DFT results

Task: estimate the rev-vdW-DF2 result for PtSi (#198).
Answer: average volume per atom 15 Å³ per atom
As measured, PtSi (Pnma) has a volume of 14.95 Å³/atom (diffraction).

Q: What does AM05 give for Mn2Co2N (#123) ((110)-plane biaxial strain: -1%)?
A: The net magnetic moment μ is 1.2 μB per atom.

Task: estimate the DFT (PBE) result for Ru2NiAl3 (#47).
Answer: average volume per atom 13 Å³ per atom

Q: What does DFT (PBEsol) give for K2Li2AsBr (R3m)?
A: The heat of formation is -0.7 eV/atom.

Q: What does PW91 give for Mo6SbS8 (#148)?
A: The theoretical band gap is 0.0 eV.

Q: What does DFT (PBEsol) give for TaNbO5 (#10) ((001)-plane biaxial strain: -0.75%) (remark: doubtful)?
A: The harmonic mean of the directional hole effective masses is 2.029 m_0.

Task: estimate the DFT (PBEsol) result for ordered Si0.5Sn0.5 (#160) ((0001)-plane biaxial strain: -3%).
Answer: average volume per atom 26 Å³ per atom

Task: estimate the PBE+D3(BJ) result for CdZn3Te4 (Cm) (at 12 GPa).
Answer: conduction-band effective mass 0.23 m_0

Task: estimate the DFT-LDA result for GeBi3SbTe7 (#156) (remark: doubtful: it includes the strain energy of another functional's geometry).
Answer: heat of formation -0.1 eV/atom

Task: estimate the DFT (PBEsol) result for CuSnF6 (#148).
Answer: average volume per atom 13 Å³ per atom
When it is measured, the volume is 13.12 Å³/atom (diffraction).

Task: estimate the DFT (PBEsol) result for ordered Cs0.5Rb1.5Se3 (#8) ((001)-plane biaxial strain: -1.5%).
Answer: E_strained − E_unstrained 1.674 meV per atom and ⟨σ∥⟩ (tension positive) -0.525 GPa

Q: What does r²SCAN+rVV10 give for ordered PbHf0.5Ti0.5O3 (#99) (remark: doubtful: it includes the strain energy of another functional's geometry)?
A: The heat of formation is -2.8 eV/atom.

Q: What does DFT (PBEsol) give for α-Al2O3 (R-3c) (at 12 GPa)?
A: The length of lattice vector a is 4.706 Å, the length of lattice vector c is 12.81 Å, the theoretical density is 4.135 g/cm³, the avg. NN distance rNN is 1.834 Å, the minimum distance from O to its nearest neighbors is 1.834 Å and the longest center-to-vertex distance in the O coordination polyhedron is 1.945 Å.
Experiment gives Al2O3 (sapphire, R-3c) at ambient pressure a = 4.765, c = 12.982 Å (293 K). Experiment gives Al2O3 (α (corundum), R-3c) at ambient pressure a density of 3.97 g/cm³ (298 K).

Task: estimate the vdW-DF-cx result for ordered PbZr0.5Hf0.5O3 (#25) (remark: doubtful: it includes the strain energy of another functional's geometry).
Answer: heat of formation -2.8 eV/atom

Task: estimate the DFT-LDA result for ordered W0.5Mo0.5SSe (#187) (uniaxial strain ε = +0.5% along [1-100]).
Answer: conduction-band effective mass 0.61 m_0

Task: estimate the DFT (PBE) result for Cr5FeSe3Te3 (P3m1) (-1.5% biaxial strain in the (0001) plane).
Answer: net magnetic moment μ 1.5 μB per atom

Task: estimate the DFT (PBEsol) result for CoNiCu2 (#99).
Answer: length of lattice vector a 2.476 Å, length of lattice vector c 7.076 Å, theoretical density 9.369 g/cm³ and avg. NN distance rNN 2.441 Å

Q: What does DFT (PBE) give for Pb2CGe (P3m1)?
A: The theoretical density is 7.985 g/cm³, the avg. NN distance rNN is 2.455 Å, the length of lattice vector a is 4.105 Å, the length of lattice vector c is 7.113 Å and the average distance from the Pb site to the atoms in its nearest-neighbour shell is 2.425 Å.

Q: What does PBE+D3(BJ) give for ZnPbF6 (#123) (remark: doubtful)?
A: The electronic DOS in a window of about ±0.2 eV centered on the Fermi energy is 0.336 states/eV per atom.

Q: What does PET-OMat-S (machine-learned potential) give for CdHgZnS3 (#44)?
A: The average volume per atom is 24 Å³ per atom.

Task: estimate the DFT (PBE) result for MgNiFe4O8 (#160) (strained +3.38% in shear between [11-20] and [0001]) (remark: doubtful).
Answer: electronic DOS in a window of about ±0.4 eV centered on the Fermi energy 0.458 states/eV per atom and E_strained − E_unstrained 1.850 meV per atom

Task: estimate the SevenNet-l3i5 (machine-learned potential) result for IrNi3Si4 (#6).
Answer: GH 49.70 GPa, VRH-averaged elastic modulus E 136.5 GPa, isotropic Poisson ratio (VRH) 0.373, longitudinal wave speed cL in a polycrystal 5.628 km/s, polycrystalline shear wave velocity 2.533 km/s and ΘD (elastic) 362.8 K

Task: estimate the DFT-LDA result for ordered Sn0.5Ge0.25Si0.25 (#160).
Answer: average volume per atom 27 Å³ per atom

Q: What does DFT (PBE) give for CoAg2Cu (#160) (uniaxial strain ε = -1% along [0001])?
A: The average volume per atom is 15 Å³ per atom.